Relaxed structures from a DFT study of Se on O's site in GeO2 (P3121)

They can include metastable forms and reference structures, such as a clean host or a free molecule. Learned potentials proposed many of the starting structures, and made any amorphous part.

A periodic cell (Ge54O107Se, charge +4), relaxed in r2SCAN with forces of up to 0.13 eV/Å left:
162
Lattice="7.4813 -4.3193 -11.3487 0 8.6387 -11.3487 7.4813 4.3193 11.3487" pbc="T T T"
O 7.9 5.728 -18.176
Ge 6.213 5.328 -18.025
O 7.937 2.659 -17.604
Ge 6.309 2.295 -17.102
O 5.738 4.041 -16.685
O 6.174 1.436 -15.584
O 8.716 5.769 -15.487
Ge 7.214 0.063 -15.16
Ge 4.681 4.432 -15.143
Ge 9.733 4.397 -15.053
O 6.224 7.322 -14.702
O 8.625 3.145 -14.449
O 8.308 0.398 -13.823
O 5.809 4.711 -13.841
O 10.834 4.717 -13.722
Ge 9.023 1.891 -13.301
Ge 6.443 6.283 -13.3
Ge 11.417 6.299 -13.215
O 5.585 1.648 -12.826
O 3.104 6.004 -12.84
O 8.094 5.975 -12.783
O 5.607 6.861 -11.86
O 10.566 6.912 -11.787
O 8.222 2.248 -11.643
Ge 6.392 2.23 -11.412
Ge 3.919 6.629 -11.401
Ge 8.878 6.665 -11.358
O 8.941 -0.25 -11.232
O 10.805 3.914 -10.889
O 3.298 8.173 -10.856
O 8.222 8.21 -10.849
O 13.237 8.266 -10.85
O 5.948 3.723 -10.68
O 6.684 0.836 -10.244
Ge 8.827 1.022 -10.06
O 10.983 1.223 -10.109
O 3.714 5.479 -10.076
Se 6.197 -0.907 -10.036
O 8.627 5.505 -10.023
O 13.668 5.647 -9.979
O 8.799 -2.979 -9.936
Ge 9.748 4.268 -9.531
Ge 12.17 8.49 -9.473
Ge 2.288 8.57 -9.47
Ge 7.125 8.579 -9.506
Ge 4.739 4.22 -9.442
O 8.872 2.7 -9.095
O 3.715 2.85 -9.045
O 6.088 7.24 -9.023
O 11.084 7.19 -9.014
O 1.186 7.282 -9.009
O 8.579 0.334 -8.411
O 13.246 8.772 -8.097
O 8.081 8.968 -8.074
O 5.681 4.649 -8.024
O 10.591 4.59 -8.031
O 3.26 8.956 -8.045
Ge 3.785 1.876 -7.567
Ge 1.348 6.225 -7.608
Ge 11.21 6.181 -7.562
Ge 6.277 6.25 -7.567
Ge 8.913 1.764 -7.411
O 5.478 1.655 -7.12
O 12.882 5.911 -7.062
O 2.996 6.002 -7.06
O 7.957 6.019 -7.088
O 10.581 1.675 -6.958
O 10.432 -1.661 -6.258
O 7.948 2.626 -6.266
O 5.374 -1.848 -6.229
O 2.978 2.646 -6.204
O 13.049 2.683 -6.155
O 5.47 6.976 -6.174
O 10.44 6.97 -6.198
Ge 3.663 -1.909 -5.747
Ge 1.306 2.4 -5.707
Ge 6.264 2.404 -5.732
Ge 3.805 6.729 -5.666
Ge 8.756 6.753 -5.696
Ge 8.828 -1.954 -5.643
Ge 11.402 2.458 -5.594
O 8.134 -0.355 -5.343
O 3.121 -0.315 -5.297
O 0.639 3.977 -5.257
O 5.69 3.984 -5.242
O 10.696 4.023 -5.213
O 3.101 8.272 -5.182
O 8.149 8.328 -5.221
O 6.146 1.35 -4.323
O 3.645 5.671 -4.255
O 8.63 5.709 -4.271
O 6.105 10.011 -4.261
O 11.062 9.989 -4.319
O 1.166 1.417 -4.239
O 11.221 1.454 -4.159
Ge 7.225 0.041 -3.86
Ge 2.202 0.048 -3.823
Ge 4.737 4.362 -3.797
Ge 9.682 4.382 -3.806
Ge 7.179 8.701 -3.789
Ge 12.243 0.1 -3.689
O 11.266 7.308 -3.391
O 3.717 3.021 -3.284
O 8.673 3.023 -3.328
O 6.164 7.358 -3.266
O 8.65 11.688 -3.297
O 11.197 -1.226 -3.219
O 13.634 3.139 -3.142
O 3.377 0.308 -2.534
O 8.315 0.365 -2.509
O 5.812 4.699 -2.435
O 10.739 4.713 -2.421
O 8.256 9.037 -2.43
O 13.236 0.503 -2.255
Ge 4.078 1.835 -2.031
Ge 8.864 1.94 -1.953
Ge 11.362 6.279 -1.957
Ge 6.481 6.245 -1.942
Ge 8.897 10.594 -1.927
Ge 13.99 2.017 -1.844
O 5.771 1.692 -1.566
O 8.157 6.039 -1.456
O 3.216 6.051 -1.497
O 10.56 1.685 -1.425
O 5.62 10.391 -1.426
O 0.657 1.794 -1.308
O 3.383 2.288 -0.476
O 8.109 2.584 -0.488
O 10.615 6.961 -0.513
O 8.118 11.282 -0.493
O 5.706 6.849 -0.442
O 13.009 2.755 -0.329
Ge 6.406 2.366 -0.054
Ge 4.02 6.718 -0.077
Ge 1.714 2.326 0.02
Ge 8.921 6.736 -0.021
Ge 6.448 11.036 -0.01
Ge 11.171 2.35 0.058
O 5.73 3.932 0.452
O 10.623 3.939 0.508
O 8.262 8.289 0.471
O 6.125 1.29 1.315
O 8.641 5.69 1.379
O 11.258 1.317 1.469
Ge 4.695 4.247 1.839
Ge 9.586 4.314 1.916
Ge 7.208 8.618 1.851
O 3.62 2.956 2.322
O 8.553 2.96 2.34
O 6.114 7.32 2.342
O 10.633 4.624 3.301
O 5.594 4.747 3.258
O 8.17 8.979 3.293
Ge 3.829 1.916 3.753
Ge 8.693 1.9 3.757
Ge 6.313 6.28 3.757
O 10.373 1.63 4.235
O 5.497 1.805 4.272
O 7.977 5.983 4.254
O 7.966 2.654 5.176
Ge 6.3 2.455 5.708
O 5.742 4.043 6.242

A periodic cell (Ge54O107Se, charge +1, atomic moments summing to 0.7 μB), relaxed in r2SCAN:
162
Lattice="7.4813 -4.3193 -11.3487 0 8.6387 -11.3487 7.4813 4.3193 11.3487" pbc="T T T"
O 8.034 5.931 -18.37
O 8.015 2.66 -17.521
Ge 6.356 2.374 -17.008
O 5.711 3.95 -16.528
O 6.174 1.348 -15.584
O 8.681 5.667 -15.592
Ge 7.214 0.014 -15.097
Ge 4.71 4.301 -15.107
Ge 9.732 4.327 -15.138
O 8.695 2.978 -14.693
O 6.134 7.308 -14.628
O 11.165 7.307 -14.631
O 8.235 0.387 -13.705
O 5.732 4.687 -13.719
O 10.727 4.677 -13.723
Ge 8.889 1.96 -13.265
Ge 11.354 6.246 -13.231
Ge 6.34 6.266 -13.214
O 5.553 1.726 -12.727
O 3.059 6.048 -12.739
O 8.015 6.023 -12.735
O 8.071 2.753 -11.909
O 10.529 6.94 -11.83
O 5.528 7.001 -11.828
Ge 6.391 2.581 -11.432
Ge 8.854 6.703 -11.338
Ge 3.853 6.774 -11.339
O 8.29 -0.282 -10.935
O 10.752 3.977 -10.864
O 5.689 4.111 -10.933
O 3.203 8.342 -10.863
O 13.214 8.258 -10.855
O 8.247 8.28 -10.847
O 6.345 1.607 -9.954
O 8.663 -2.898 -9.915
O 11.172 1.346 -9.947
O 8.668 5.635 -9.941
O 3.659 5.732 -9.922
O 13.659 5.664 -9.938
Ge 7.392 0.261 -9.537
Ge 9.739 4.324 -9.463
Ge 4.717 4.399 -9.478
Ge 12.172 8.524 -9.466
Ge 7.23 8.648 -9.452
Ge 2.21 8.694 -9.444
O 3.695 3.043 -9.001
O 8.73 2.968 -8.974
O 11.126 7.216 -8.966
O 6.19 7.319 -8.961
O 1.165 7.364 -8.961
Se 5.54 -1.065 -8.931
O 8.327 0.402 -8.058
O 5.748 4.699 -8.077
O 10.718 4.637 -8.025
O 13.201 8.816 -8.034
O 3.231 9.038 -8.047
O 8.247 9.01 -8.049
Ge 3.85 2.014 -7.581
Ge 1.373 6.291 -7.569
Ge 6.382 6.261 -7.561
Ge 8.935 1.982 -7.524
Ge 11.347 6.199 -7.528
Ge 6.322 -2.646 -7.344
O 5.518 1.689 -7.09
O 3.045 6.048 -7.081
O 8.051 6.014 -7.065
O 10.592 1.711 -7.03
O 13.02 5.967 -7.046
O 10.526 -1.663 -6.167
O 8.039 2.634 -6.157
O 3.044 2.675 -6.162
O 5.557 6.951 -6.163
O 13.072 2.644 -6.126
O 10.538 6.943 -6.15
O 5.531 -1.886 -5.962
Ge 1.372 2.422 -5.664
Ge 6.358 2.391 -5.691
Ge 3.88 6.729 -5.682
Ge 8.863 6.71 -5.659
Ge 3.801 -1.97 -5.578
Ge 8.873 -1.931 -5.649
Ge 11.404 2.411 -5.624
O 3.237 -0.366 -5.154
O 8.169 -0.379 -5.218
O 0.726 3.978 -5.163
O 5.725 3.958 -5.212
O 10.739 3.97 -5.16
O 3.258 8.304 -5.197
O 8.238 8.283 -5.182
O 6.15 1.327 -4.297
O 1.187 1.367 -4.259
O 3.688 5.668 -4.282
O 8.676 5.654 -4.256
O 6.185 9.979 -4.259
O 11.187 1.346 -4.234
O 11.065 9.904 -4.21
Ge 2.217 0.033 -3.76
Ge 7.174 -0.014 -3.798
Ge 12.214 -0.002 -3.757
Ge 4.729 4.336 -3.799
Ge 9.716 4.324 -3.764
Ge 7.227 8.646 -3.778
O 3.691 3.003 -3.305
O 8.661 2.992 -3.304
O 6.181 7.316 -3.3
O 11.163 7.277 -3.283
O 8.663 11.651 -3.286
O 13.638 3.021 -3.228
O 3.235 0.391 -2.365
O 8.193 0.354 -2.405
O 5.745 4.686 -2.398
O 10.728 4.663 -2.352
O 8.241 9.012 -2.377
O 13.216 0.37 -2.348
Ge 8.816 1.921 -1.915
Ge 13.838 1.936 -1.852
Ge 3.895 1.954 -1.9
Ge 11.352 6.237 -1.873
Ge 6.371 6.255 -1.903
Ge 8.87 10.581 -1.894
O 10.491 1.639 -1.424
O 0.549 1.722 -1.364
O 5.563 1.706 -1.403
O 3.07 6.027 -1.403
O 8.047 6.027 -1.416
O 5.549 10.327 -1.406
O 8.043 2.62 -0.49
O 3.083 2.654 -0.493
O 5.567 6.946 -0.49
O 10.535 6.929 -0.468
O 8.047 11.273 -0.49
O 12.973 2.572 -0.428
Ge 11.266 2.318 -0.013
Ge 1.418 2.425 -0.002
Ge 6.368 2.396 0.01
Ge 3.892 6.723 -0.001
Ge 8.847 6.737 -0.015
Ge 6.379 11.011 -0.01
O 10.671 3.896 0.502
O 5.747 3.967 0.495
O 8.23 8.303 0.491
O 6.187 1.341 1.414
O 11.155 1.258 1.415
O 8.633 5.677 1.387
Ge 4.742 4.345 1.899
Ge 9.651 4.344 1.883
Ge 7.224 8.655 1.902
O 3.691 3.02 2.39
O 8.651 2.998 2.399
O 6.181 7.328 2.396
O 5.747 4.706 3.305
O 10.689 4.762 3.263
O 8.237 9.035 3.297
Ge 8.855 1.941 3.8
Ge 3.883 1.959 3.787
Ge 6.377 6.273 3.797
O 5.553 1.72 4.285
O 10.55 1.752 4.276
O 8.056 6.036 4.275
O 8.052 2.631 5.209
Ge 6.373 2.401 5.694
O 5.743 3.968 6.187

A periodic cell (Ge54O107Se, charge +3, atomic moments summing to 0.7 μB), relaxed in r2SCAN:
162
Lattice="7.4813 -4.3193 -11.3487 0 8.6387 -11.3487 7.4813 4.3193 11.3487" pbc="T T T"
O 7.922 5.731 -18.107
Ge 6.253 5.235 -17.932
O 7.91 2.692 -17.623
Ge 6.307 2.241 -17.101
O 5.742 3.984 -16.629
O 6.128 1.361 -15.612
O 8.737 5.748 -15.436
Ge 7.214 0.05 -15.121
Ge 4.65 4.396 -15.106
Ge 9.755 4.352 -15.062
O 8.682 3.019 -14.654
O 6.171 7.355 -14.659
O 11.174 7.327 -14.624
O 5.768 4.738 -13.81
O 8.237 0.409 -13.746
O 10.787 4.677 -13.677
Ge 8.891 1.972 -13.25
Ge 6.375 6.314 -13.247
Ge 11.384 6.269 -13.218
O 5.562 1.854 -12.97
O 8.03 6.022 -12.751
O 3.08 6.065 -12.799
O 8.032 2.67 -11.868
O 5.54 6.992 -11.853
O 10.539 6.966 -11.831
Ge 6.319 2.518 -11.52
Ge 8.861 6.716 -11.355
Ge 3.86 6.76 -11.372
O 8.17 -0.451 -11.1
O 10.692 3.937 -10.874
O 5.737 4.029 -10.871
O 3.223 8.326 -10.883
O 8.236 8.287 -10.868
O 13.239 8.268 -10.845
Ge 6.543 -0.426 -10.468
O 5.963 1.222 -10.341
O 11.174 1.314 -9.967
O 8.63 5.645 -9.969
O 3.639 5.695 -9.979
O 8.71 -2.921 -9.941
O 13.678 5.658 -9.947
Ge 9.634 4.281 -9.514
Ge 4.686 4.376 -9.483
Ge 7.164 8.623 -9.503
Ge 2.226 8.652 -9.463
Ge 12.238 8.524 -9.427
O 8.582 2.947 -9.011
O 3.662 3.011 -9.039
O 1.158 7.332 -9.014
O 6.12 7.294 -9.022
O 11.094 7.272 -8.993
O 8.241 0.359 -8.215
O 10.598 4.621 -8.067
O 5.66 4.712 -8.054
O 8.129 8.998 -8.069
Se 6.733 -0.456 -8.023
O 13.329 8.736 -8.05
O 3.189 9.019 -8.031
Ge 3.815 2.014 -7.596
Ge 8.837 1.979 -7.573
Ge 11.212 6.189 -7.592
Ge 1.349 6.273 -7.619
Ge 6.307 6.283 -7.582
O 10.483 1.657 -7.085
O 5.51 1.808 -7.102
O 12.887 5.914 -7.091
O 7.974 6.028 -7.078
O 2.998 6.071 -7.067
O 10.432 -1.604 -6.257
O 7.998 2.598 -6.165
O 12.996 2.607 -6.176
O 3.009 2.689 -6.186
O 5.501 7.02 -6.194
O 10.464 6.97 -6.206
O 5.383 -1.943 -6.144
Ge 3.663 -1.922 -5.664
Ge 1.335 2.44 -5.696
Ge 11.321 2.383 -5.695
Ge 6.312 2.483 -5.663
Ge 8.791 6.744 -5.687
Ge 3.834 6.796 -5.689
Ge 8.873 -1.958 -5.564
O 8.077 -0.402 -5.292
O 3.193 -0.306 -5.209
O 0.659 4.002 -5.223
O 10.691 3.964 -5.243
O 5.72 4.06 -5.204
O 8.193 8.321 -5.2
O 3.184 8.36 -5.194
O 1.17 1.427 -4.254
O 6.133 1.37 -4.305
O 11.131 1.371 -4.256
O 3.653 5.742 -4.28
O 8.649 5.675 -4.284
O 11.032 9.967 -4.261
O 6.159 10.027 -4.25
Ge 2.21 0.088 -3.776
Ge 7.199 0.058 -3.811
Ge 9.694 4.339 -3.833
Ge 4.711 4.427 -3.792
Ge 7.2 8.688 -3.784
Ge 12.175 0.048 -3.75
O 11.177 7.298 -3.437
O 8.699 2.984 -3.315
O 3.705 3.052 -3.34
O 6.173 7.348 -3.294
O 8.67 11.698 -3.303
O 13.634 3.079 -3.19
O 8.299 0.369 -2.465
O 3.286 0.428 -2.421
O 5.731 4.736 -2.389
O 10.725 4.689 -2.432
O 8.25 9.043 -2.407
O 13.122 0.458 -2.289
Ge 3.977 1.982 -1.968
Ge 11.326 6.274 -1.99
Ge 8.902 1.93 -1.918
Ge 13.942 1.941 -1.898
Ge 6.38 6.295 -1.892
Ge 8.877 10.61 -1.921
O 5.645 1.738 -1.476
O 0.607 1.577 -1.397
O 10.588 1.668 -1.362
O 3.069 6.018 -1.41
O 8.056 6.035 -1.42
O 5.585 10.374 -1.411
O 10.553 6.974 -0.569
O 8.115 2.603 -0.491
O 3.158 2.653 -0.538
O 5.566 6.976 -0.479
O 8.081 11.295 -0.5
O 13.105 2.729 -0.342
Ge 1.518 2.325 -0.06
Ge 6.419 2.409 -0.03
Ge 3.896 6.706 -0.004
Ge 8.887 6.735 -0.031
Ge 6.419 11.023 -0.002
Ge 11.301 2.342 0.077
O 5.784 3.971 0.467
O 8.252 8.29 0.487
O 10.805 3.946 0.552
O 6.163 1.344 1.355
O 8.712 5.671 1.374
O 11.416 1.413 1.558
Ge 4.745 4.306 1.86
Ge 9.713 4.341 1.911
Ge 7.214 8.62 1.876
O 3.691 2.973 2.328
O 8.695 2.975 2.332
O 6.164 7.298 2.366
O 5.723 4.665 3.289
O 10.779 4.711 3.277
O 8.198 9.012 3.297
Ge 8.744 1.928 3.757
Ge 3.844 1.953 3.76
Ge 6.342 6.239 3.768
O 5.492 1.73 4.308
O 10.408 1.657 4.281
O 8.022 6.024 4.262
O 7.978 2.687 5.151
Ge 6.321 2.442 5.695
O 5.73 4.021 6.215

A periodic cell (Ge54O107Se, charge +2), relaxed in r2SCAN with forces of up to 0.11 eV/Å left:
162
Lattice="7.4813 -4.3193 -11.3487 0 8.6387 -11.3487 7.4813 4.3193 11.3487" pbc="T T T"
O 7.946 5.742 -18.11
Ge 6.258 5.357 -17.991
O 7.915 2.652 -17.617
Ge 6.285 2.288 -17.111
O 5.732 4.012 -16.647
O 6.122 1.398 -15.615
O 8.737 5.721 -15.449
Ge 7.175 0.047 -15.15
Ge 4.672 4.346 -15.114
Ge 9.727 4.309 -15.087
O 8.655 2.983 -14.659
O 6.185 7.321 -14.618
O 11.15 7.297 -14.635
O 5.78 4.689 -13.81
O 8.18 0.373 -13.746
O 10.769 4.635 -13.703
Ge 8.845 1.928 -13.255
Ge 11.354 6.23 -13.241
Ge 6.383 6.258 -13.23
O 5.533 1.696 -12.787
O 3.071 5.998 -12.791
O 8.04 5.979 -12.731
O 8.025 2.648 -11.864
O 5.537 6.93 -11.839
O 10.546 6.906 -11.821
Ge 6.348 2.417 -11.396
Ge 3.857 6.699 -11.367
Ge 8.867 6.676 -11.336
O 8.193 -0.419 -10.932
O 10.669 3.902 -10.869
O 5.674 3.964 -10.906
O 13.262 8.226 -10.889
O 3.221 8.269 -10.888
O 8.246 8.25 -10.842
O 8.651 -2.998 -9.955
O 6.156 1.34 -10.01
O 11.115 1.283 -9.964
O 3.638 5.646 -9.966
O 13.627 5.635 -9.971
O 8.633 5.614 -9.946
Ge 7.134 -0.059 -9.583
Ge 9.62 4.232 -9.493
Ge 4.669 4.302 -9.49
Ge 2.207 8.609 -9.485
Ge 7.182 8.586 -9.47
Ge 12.421 8.478 -9.392
O 8.591 2.888 -9.008
O 3.626 2.962 -9.013
O 1.15 7.277 -9.027
O 6.131 7.261 -8.994
O 11.11 7.393 -8.985
Se 5.386 -1.444 -8.603
O 8.057 0.262 -8.1
O 5.665 4.642 -8.072
O 10.613 4.659 -8.094
O 8.189 8.942 -8.053
O 3.185 8.963 -8.057
O 13.394 8.536 -7.932
Ge 8.743 1.828 -7.599
Ge 3.753 1.972 -7.558
Ge 1.325 6.23 -7.62
Ge 6.295 6.211 -7.579
Ge 11.201 6.228 -7.609
O 5.404 1.61 -7.05
O 10.413 1.605 -7.085
O 12.852 5.899 -7.071
O 2.973 6 -7.076
O 7.958 5.963 -7.063
O 10.47 -1.68 -6.223
O 7.937 2.555 -6.211
O 12.912 2.588 -6.199
O 2.957 2.697 -6.162
O 5.474 6.936 -6.194
O 10.425 6.986 -6.225
O 5.415 -1.953 -5.852
Ge 11.245 2.333 -5.702
Ge 1.281 2.432 -5.695
Ge 6.271 2.352 -5.691
Ge 3.806 6.714 -5.69
Ge 8.769 6.689 -5.677
Ge 8.875 -1.947 -5.565
Ge 3.657 -1.957 -5.55
O 8.172 -0.379 -5.199
O 3.16 -0.339 -5.153
O 5.659 3.936 -5.231
O 10.641 3.918 -5.223
O 0.651 4.015 -5.238
O 3.168 8.284 -5.204
O 8.154 8.264 -5.199
O 6.146 1.332 -4.251
O 11.111 1.318 -4.257
O 1.106 1.391 -4.268
O 8.649 5.638 -4.259
O 3.626 5.658 -4.284
O 6.138 9.983 -4.269
O 10.955 9.864 -4.208
Ge 7.212 0.023 -3.765
Ge 12.176 -0.004 -3.789
Ge 4.67 4.32 -3.816
Ge 9.683 4.294 -3.79
Ge 7.164 8.639 -3.784
Ge 2.146 0.074 -3.747
O 13.638 3.004 -3.36
O 11.242 7.226 -3.392
O 8.715 2.929 -3.25
O 3.649 2.975 -3.313
O 6.122 7.307 -3.307
O 8.64 11.646 -3.305
O 8.257 0.338 -2.369
O 3.206 0.383 -2.378
O 13.18 0.395 -2.385
O 10.716 4.646 -2.39
O 5.693 4.665 -2.42
O 8.221 8.993 -2.411
Ge 13.892 1.945 -1.978
Ge 3.888 1.937 -1.908
Ge 6.315 6.232 -1.92
Ge 11.342 6.225 -1.927
Ge 8.878 10.552 -1.935
Ge 8.863 1.896 -1.831
O 7.997 5.996 -1.455
O 5.564 10.327 -1.454
O 0.573 1.647 -1.434
O 5.558 1.673 -1.418
O 3.029 5.974 -1.42
O 10.502 1.564 -1.176
O 13.082 2.756 -0.606
O 10.484 6.943 -0.561
O 3.07 2.621 -0.495
O 8.03 2.622 -0.464
O 5.517 6.915 -0.498
O 8.077 11.226 -0.508
Ge 11.445 2.521 -0.068
Ge 8.811 6.694 -0.059
Ge 6.409 10.956 -0.051
Ge 1.404 2.337 -0.029
Ge 6.349 2.364 0.005
Ge 3.844 6.665 -0.011
O 5.711 3.93 0.477
O 8.187 8.25 0.475
O 10.778 3.991 0.577
O 8.585 5.605 1.322
O 6.163 1.3 1.401
O 11.957 1.636 1.579
Ge 4.681 4.277 1.869
Ge 9.621 4.325 1.902
Ge 7.159 8.59 1.871
O 3.648 2.932 2.345
O 8.746 2.852 2.297
O 6.103 7.274 2.353
O 5.689 4.637 3.276
O 8.145 8.983 3.285
O 10.485 4.752 3.371
Ge 3.83 1.893 3.759
Ge 8.793 1.878 3.774
Ge 6.276 6.222 3.765
O 5.497 1.669 4.272
O 10.477 1.677 4.31
O 7.953 6.026 4.266
O 7.987 2.626 5.148
Ge 6.313 2.383 5.665
O 5.698 3.958 6.151

A periodic cell (Ge54O107Se, charge +2), relaxed in r2SCAN with forces of up to 0.12 eV/Å left:
162
Lattice="7.4813 -4.3193 -11.3487 0 8.6387 -11.3487 7.4813 4.3193 11.3487" pbc="T T T"
O 7.922 5.717 -18.221
Ge 6.275 5.195 -18.003
O 7.954 2.645 -17.651
Ge 6.375 2.187 -17.064
O 5.818 3.953 -16.653
O 6.188 1.398 -15.522
O 8.706 5.67 -15.541
Ge 9.764 4.318 -15.13
Ge 4.749 4.368 -15.136
Ge 7.201 0.013 -15.043
O 8.731 2.955 -14.714
O 6.216 7.313 -14.662
O 11.179 7.259 -14.665
O 5.85 4.701 -13.83
O 8.292 0.368 -13.714
O 10.772 4.642 -13.722
Ge 8.948 1.947 -13.278
Ge 11.405 6.216 -13.252
Ge 6.427 6.283 -13.243
O 5.658 1.724 -12.836
O 3.133 6.028 -12.84
O 8.08 5.982 -12.75
O 8.126 2.73 -11.92
O 10.583 6.924 -11.855
O 5.571 6.97 -11.869
Ge 6.443 2.535 -11.467
Ge 3.89 6.725 -11.399
Ge 8.918 6.647 -11.341
O 5.734 4.073 -10.986
O 8.108 -0.398 -10.917
O 10.765 3.926 -10.86
O 8.256 8.212 -10.88
O 3.232 8.283 -10.913
O 13.326 8.132 -10.815
O 8.654 -2.985 -9.956
O 11.185 1.317 -9.959
O 6.215 1.535 -10.043
O 13.735 5.507 -10.001
O 8.696 5.575 -9.956
O 3.667 5.663 -10.005
Ge 7.086 0.085 -9.564
Ge 9.691 4.199 -9.486
Ge 4.726 4.334 -9.55
Ge 12.225 8.307 -9.462
Ge 2.205 8.614 -9.515
Ge 7.209 8.564 -9.504
O 3.698 2.973 -9.073
O 8.635 2.862 -9.048
O 11.194 6.964 -9.031
O 6.168 7.233 -9.027
O 1.175 7.263 -9.046
Se 5.194 -1.104 -8.77
O 8.084 0.29 -8.114
O 5.691 4.644 -8.101
O 8.207 8.917 -8.079
O 3.183 8.959 -8.085
O 10.628 4.466 -8.001
O 13.191 8.591 -8.002
Ge 8.778 1.843 -7.611
Ge 1.391 6.216 -7.643
Ge 6.34 6.207 -7.599
Ge 3.796 2.113 -7.535
Ge 11.282 6.02 -7.537
O 10.43 1.563 -7.063
O 3.037 6.016 -7.088
O 8.005 5.954 -7.085
O 5.428 1.725 -7.024
O 12.949 5.768 -7.004
O 10.439 -1.684 -6.274
O 7.989 2.599 -6.222
O 12.914 2.608 -6.205
O 2.946 2.88 -6.197
O 5.535 6.947 -6.214
O 10.502 6.91 -6.232
O 5.466 -1.967 -6.134
Ge 11.249 2.334 -5.702
Ge 6.333 2.417 -5.671
Ge 1.308 2.471 -5.69
Ge 3.869 6.732 -5.702
Ge 8.823 6.7 -5.713
Ge 8.839 -1.978 -5.647
Ge 3.746 -1.925 -5.645
O 8.16 -0.405 -5.25
O 3.278 -0.321 -5.161
O 10.677 3.929 -5.21
O 0.574 3.999 -5.203
O 5.729 3.997 -5.197
O 3.236 8.31 -5.232
O 8.221 8.287 -5.249
O 11.123 1.318 -4.256
O 1.223 1.429 -4.262
O 6.187 1.359 -4.263
O 3.681 5.697 -4.282
O 8.693 5.691 -4.27
O 11.089 9.902 -4.293
O 6.197 10.005 -4.281
Ge 7.236 0.027 -3.804
Ge 12.178 -0.021 -3.818
Ge 2.243 0.088 -3.767
Ge 9.706 4.336 -3.795
Ge 4.723 4.366 -3.789
Ge 7.231 8.657 -3.829
O 11.314 7.25 -3.446
O 3.703 3.018 -3.302
O 8.656 3.021 -3.287
O 6.177 7.341 -3.333
O 8.717 11.665 -3.344
O 13.62 3.024 -3.201
O 8.297 9.003 -2.46
O 13.208 0.324 -2.418
O 3.268 0.411 -2.378
O 8.286 0.376 -2.423
O 5.753 4.713 -2.399
O 10.757 4.686 -2.405
Ge 11.471 6.237 -1.999
Ge 8.933 10.569 -1.972
Ge 13.895 1.854 -1.908
Ge 3.887 1.986 -1.882
Ge 8.835 1.96 -1.895
Ge 6.394 6.282 -1.936
O 8.093 6.061 -1.53
O 0.609 1.65 -1.436
O 5.555 1.71 -1.394
O 10.529 1.856 -1.377
O 3.124 5.999 -1.42
O 5.605 10.29 -1.446
O 10.643 6.961 -0.619
O 8.055 2.611 -0.465
O 3.039 2.681 -0.494
O 5.613 6.949 -0.498
O 8.125 11.192 -0.531
O 13.098 2.402 -0.416
Ge 8.977 6.666 -0.141
Ge 1.374 2.385 -0.011
Ge 6.376 2.378 0.016
Ge 3.94 6.69 -0.01
Ge 6.467 10.898 -0.034
Ge 11.455 2.075 0.073
O 5.755 3.945 0.5
O 8.383 8.161 0.539
O 8.854 5.353 1.039
O 11.336 3.611 1.177
O 11.093 0.91 1.334
O 6.208 1.301 1.406
Ge 4.707 4.28 1.879
Ge 7.284 8.507 1.875
Ge 9.763 4.282 2.029
O 3.668 2.93 2.317
O 8.765 2.884 2.319
O 6.245 7.168 2.334
O 5.689 4.608 3.315
O 8.237 8.945 3.302
O 10.44 4.896 3.505
Ge 3.83 1.886 3.73
Ge 8.79 1.849 3.764
Ge 6.298 6.185 3.804
O 5.481 1.636 4.274
O 10.473 1.693 4.278
O 7.97 5.988 4.319
O 7.976 2.635 5.107
Ge 6.311 2.387 5.635
O 5.689 3.962 6.112

A periodic cell (Ge24O47Se, charge +2), relaxed in r2SCAN with forces of up to 0.35 eV/Å left:
72
Lattice="-4.9875 -8.6387 0 -9.9751 0 0 0 0 -11.3487" pbc="T T T"
Ge -8.553 -6.295 -11.241
O -4.254 -4.713 -11.164
O -1.759 -0.399 -10.85
O -6.654 -0.264 -10.865
O -9.087 -4.698 -10.775
Ge -5.86 -4.679 -10.454
O -6.421 -3.024 -10.422
O -11.251 -3.011 -9.983
O -13.679 -7.223 -9.934
O -8.554 -7.266 -9.78
Ge -12.723 -8.638 -9.485
Ge -10.222 -4.327 -9.454
Ge -2.741 -0.153 -9.409
O -8.826 -1.314 -9.065
O -11.232 -5.7 -9.038
O -3.881 -1.437 -9.019
Se -5.89 -5.001 -8.137
O -4.264 -4.181 -8.141
O -6.645 -8.58 -8.02
O -11.778 -8.287 -8.035
O -9.239 -3.94 -8.04
Ge -11.171 -6.705 -7.589
Ge -3.807 -2.526 -7.622
Ge -8.675 -2.325 -7.625
O -2.127 -2.761 -7.101
O -7.007 -2.408 -7.11
O -9.52 -6.961 -7.022
Ge -6.182 -7.673 -6.627
O -4.46 -7.421 -6.609
O -12.017 -5.916 -6.25
O -9.601 -1.674 -6.265
O -4.507 -1.724 -6.213
O -7.042 -6.299 -5.964
Ge -1.253 -2.06 -5.761
Ge -6.188 -1.794 -5.684
Ge -13.582 -6.262 -5.551
Ge -8.782 -6.254 -5.602
O -4.461 -4.736 -5.314
O -1.747 -0.313 -5.293
O -9.252 -4.619 -5.198
O -6.749 -0.22 -5.141
O -11.349 -2.959 -4.265
O -6.387 -2.935 -4.346
O -8.922 -7.316 -4.189
O -13.613 -7.066 -3.986
Ge -7.739 -8.527 -3.758
Ge -10.235 -4.243 -3.77
Ge -5.303 -4.217 -3.841
Ge -12.679 -8.531 -3.678
O -3.629 -1.345 -3.417
O -11.158 -5.661 -3.308
O -8.854 -1.165 -3.325
O -6.307 -5.515 -3.163
O -4.174 -3.895 -2.528
O -6.679 -8.157 -2.402
O -9.217 -3.863 -2.395
O -11.579 -8.265 -2.314
Ge -3.519 -2.363 -1.969
Ge -8.609 -2.27 -1.969
Ge -10.931 -6.686 -1.895
Ge -5.941 -6.644 -1.88
O -6.88 -2.399 -1.684
O -9.25 -6.94 -1.361
O -1.865 -2.616 -1.441
O -4.341 -7.073 -1.347
O -4.379 -1.567 -0.647
O -11.755 -5.958 -0.509
O -9.366 -1.661 -0.494
O -6.783 -5.917 -0.332
Ge -6.082 -1.751 -0.25
Ge -13.413 -6.269 -0.037
Ge -11.037 -1.938 -0.018
